ScTi$_2$Fe$_3$ (space group P4/mmm, no. 123) by DFT-r2SCAN -> lattice constant a 2.975 Å, lattice constant c 9.040 Å, density 6.397 g/cm³, mean distance to the nearest neighbour 2.549 Å, shortest distance between two atoms 2.509 Å
TiCuAl (space group I4mm, no. 107), zinc-on-copper substitution, 1 out of 9 by DFT-r2SCAN -> lattice constant a 2.843 Å, lattice constant c 10.66 Å, mean distance from the doped site to its 12 nearest neighbours 2.716 Å, change in volume per atom 0.662 %
Fe$_2$Co$_3$ (space group P$\bar{6}$m2, no. 187), iridium-on-cobalt substitution (site 4 of 4), 16.7% Ir-doped by DFT-PBEsol -> lattice constant a 2.531 Å, lattice constant c 20.40 Å, mean distance from the doped site to its 12 nearest neighbours 2.560 Å, change in volume per atom 11.26 %
Cr$_3$NAs (space group I4/mcm, no. 140) by DFT-PBEsol (remark: doubtful) -> lattice constant a 5.256 Å, lattice constant c 7.893 Å, density 7.460 g/cm³, mean distance to the nearest neighbour 2.030 Å, mean distance from As to its 8 nearest neighbours 2.503 Å [experiment: a = 5.36, c = 8.066 Å (diffraction)]
ZrSnS$_4$ (space group P2$_1$, no. 4) by DFT-r2SCAN -> lattice constant a 6.356 Å, lattice constant b 6.098 Å, lattice constant c 6.871 Å, density 4.258 g/cm³, mean distance to the nearest neighbour 2.507 Å, β of the conventional cell 97.85 °
SrCu (space group R$\bar{3}$m, no. 166) by DFT-r2SCAN -> lattice constant a 4.301 Å, lattice constant c 23.41 Å, density 4.016 g/cm³, mean distance to the nearest neighbour 2.831 Å, shortest distance between two atoms 2.483 Å
CdZnTe2 (space group Cm), Li substituting for Zn (site 3 of 4), 1 in 12 by DFT-r2SCAN -> lattice constant a 7.752 Å, lattice constant b 4.478 Å, lattice constant c 29.52 Å, mean distance from the doped site to its 4 nearest neighbours 2.750 Å, change in volume per atom 0.146 %
Zr$_4$AlN$_3$ (space group P6$_3$/mmc, no. 194), carbon-on-nitrogen substitution (site 1 of 2), 1 out of 18 by DFT-r2SCAN -> lattice constant a 3.243 Å, lattice constant c 25.04 Å, mean distance from the doped site to its 6 nearest neighbours 2.305 Å, change in volume per atom 0.277 %